Computed values

When NbS₄W (P6̄m2) (at 1 GPa) is calculated with PBE+D3(BJ), the lattice parameter a is 3.213 Å, the lattice parameter c is 11.86 Å, the density is 6.343 g/cm^3, the avg. NN distance rNN is 2.431 Å and the average of the 6 shortest interatomic distances from the Nb site is 2.445 Å. We ran DFT-PBE on MnNa₂NiO₄ (I4̄m2) ((100)-plane biaxial strain: -2.4%, cell clamped out of plane) and found that its electronic DOS in a window of about ±0.2 eV centered on the Fermi energy is 0.247 states/eV per atom, its degree of spin polarisation around EF is 24.29 % and its maximum atom-resolved spin moment is 3.311 Bohr magnetons. We ran DFT-PBEsol on zinc tin antimonide (ZnSnSb₂) (I4̄2d) (-0.8% uniaxial strain parallel to [001]) and found that its average strain perpendicular to the loading direction is 0.295 %. We ran DFT (LDA) on AlInO₃ (R3c) (-4.5% uniaxial strain parallel to [112̄0]) and found that its volume per atom is 9.8 Å^3/atom. As measured, unstrained MnBi2Te4 (R-3m) has an ordered moment of 4.04 μB (for Mn, 10 K, neutron powder diffraction). We ran DFT-r2SCAN on MnBi2Te4 (R-3m) (+3% biaxial strain in the (0001) plane) and found that its maximum atom-resolved spin moment is 4.392 Bohr magnetons. When HfNbAl6 (C2/m) is calculated with PET-OMat-S (machine-learned potential), the GH is 84.18 GPa and the Young's modulus (Voigt–Reuss–Hill average) is 203.1 GPa. We ran DFT-PBE on FeCoNi2 (Pmm2) (-0.5% uniaxial strain along [001]) and found that its net spin moment is 1.43 μ_B/atom. When Pb₇SSe₃Te₃ (Cm) is calculated with DFT-PBEsol (remark: doubtful: the gap is so narrow that the bands may be inverted), the direction-averaged hole mass mh (harmonic mean) is 0.110 m0. We ran DFT-r2SCAN on SnHgSeTe (Pm) (remark: doubtful) and found that its electronic DOS in a window of about ±0.2 eV centered on the Fermi energy is 0.349 states/eV per atom and its average Fermi velocity is 6.236 10⁵ m/s. When Au (Im-3m) is calculated with optB86b-vdW, the electronic DOS in a window of about ±0.2 eV centered on the Fermi energy is 0.287 states/eV per atom, the average Fermi velocity is 13.93 10⁵ m/s, the elastic stiffness coefficient c11 is 152.7 GPa, the elastic stiffness coefficient c12 is 161.4 GPa and the elastic stiffness coefficient c44 is 64.89 GPa. When CoRuTaTi (Pmmm) (cell parameters taken from TiTaRuAl) is calculated with DFT (LDA), the theoretical band gap is 0.00 eV. In the lab, CsSnI3 (Pnma) shows a volume of 43.59 Å³/atom (300 K, diffraction). We ran PBE+D3 on alpha-cesium tin iodide (Pm3̄m) and found that its volume per atom is 48.4 Å^3/atom. We ran BLYP on cubic Rb₃Sb (Fm3̄m) (remark: doubtful: the gap is so narrow that the bands may be inverted) and found that its direction-averaged hole mass mh (harmonic mean) is 0.881 m0. When a sheet of tungsten ditelluride (WTe₂) is calculated with optB86b-vdW, the ionization potential is 4.86 eV. We ran DFT-PBE on AsBrCd₂ (P3m1) and found that its volume per atom is 32.9 Å^3/atom. When lithium metatitanate (Li₂TiO₃) (Immm) is calculated with DFT-PBEsol, the GH is 97.37 GPa, the Young's modulus (Voigt–Reuss–Hill average) is 235.2 GPa, the Poisson's ratio (Voigt–Reuss–Hill average) is 0.208, the speed of sound (longitudinal, polycrystalline) is 8.592 km s⁻¹ and the aggregate shear-wave velocity VS is 5.218 km s⁻¹. When Ge₂SSe₃Sn₂ (Pm) (-3% biaxial strain parallel to (001)) is calculated with r²SCAN+rVV10, the E_strained − E_unstrained is 13.58 meV per atom and the average in-plane stress (tensile positive) is -3.006 GPa. When In₂Ni₃Pd (P6̄m2) ((0001)-plane biaxial strain: -1.5%, cell clamped out of plane) is calculated with DFT-PBEsol, the avg. NN distance rNN is 2.505 Å, the minimum first-shell distance around In is 2.484 Å and the distance from In to its farthest first-shell neighbor is 2.869 Å. We ran GW (G0W0@PBE) on AlBGaN₃ (P3m1) (at 12 GPa) and found that its theoretical band gap is 4.12 eV. We ran CHGNet 0.3.0 (machine-learned potential) on S₂Se₂SiSn (C2) ((001)-plane biaxial strain: +4.5%, cell clamped out of plane) and found that its E_strained − E_unstrained is 9.629 meV per atom and its average in-plane stress (tensile positive) is 1.068 GPa. We ran DFT-PBEsol on CoTiNi2Ge4 (Pm) (+1% biaxial strain in the (100) plane) and found that its distance from Co to its farthest first-shell neighbor is 2.926 Å and its strain component in the direction normal to (100) is -1.388 %. When CO₄Si (Cmmm) (at 5 GPa) is calculated with DFT (LDA), the volume per atom is 6.8 Å^3/atom. We ran r²SCAN+rVV10 on Fe₆Ge₆Nb (P6/mmm) (without spin polarization) (remark: doubtful) and found that its electronic DOS in a window of about ±0.4 eV centered on the Fermi energy is 1.394 states/eV per atom. As measured, ScN (cubic, Fm-3m) has a density of 4.21 g/cm³ (theoretical density). When h-ScN (P63/mmc) is calculated with DFT-PBEsol, the lattice parameter a is 3.691 Å, the lattice parameter c is 4.453 Å, the density is 3.728 g/cm^3, the avg. NN distance rNN is 2.131 Å, the minimum first-shell distance around Sc is 2.131 Å and the distance from Sc to its farthest first-shell neighbor is 2.226 Å. When HfPPdZr (P2₁/m) is calculated with DFT-PBE, the electronic DOS in a window of about ±0.2 eV centered on the Fermi energy is 0.689 states/eV per atom. When La₃LuO₆ (Pm) is calculated with DFT-PBEsol, the volume per atom is 15.2 Å^3/atom. We ran MACE-MPA-0 (machine-learned potential) on Ag₃GeSnZn₃ (Pm) and found that its lowest zone-center optical phonon frequency (negative if imaginary) is 35.03 1/cm. When IrLa₂Sn₄ (Amm2) is calculated with SCAN, the electronic DOS in a window of about ±0.2 eV centered on the Fermi energy is 0.506 states/eV per atom. We ran r²SCAN+rVV10 on Cd4S2SeTe (Pmm2) (at 3 GPa) and found that its electronic DOS in a window of about ±0.2 eV centered on the Fermi energy is 0.134 states/eV per atom. When SnSi3CGe3 (R3m) is calculated with GFN1-xTB (tight binding), the lowest zone-center optical phonon frequency (negative if imaginary) is 46.25 1/cm. When BaCaO₆Zr₂ (Cmmm) is calculated with DFT-PBE, the lowest zone-center optical phonon frequency (negative if imaginary) is -122.8 1/cm, the average electronic part of the relative permittivity is 4.777 and the orientationally averaged refractive index in the long-wavelength limit is 2.186. As measured, NaI (Fm-3m) at ambient pressure has a volume of 33.90 Å³/atom (diffraction). We ran DFT (LDA) on rocksalt sodium iodide (at 2 GPa) and found that its volume per atom is 28.3 Å^3/atom.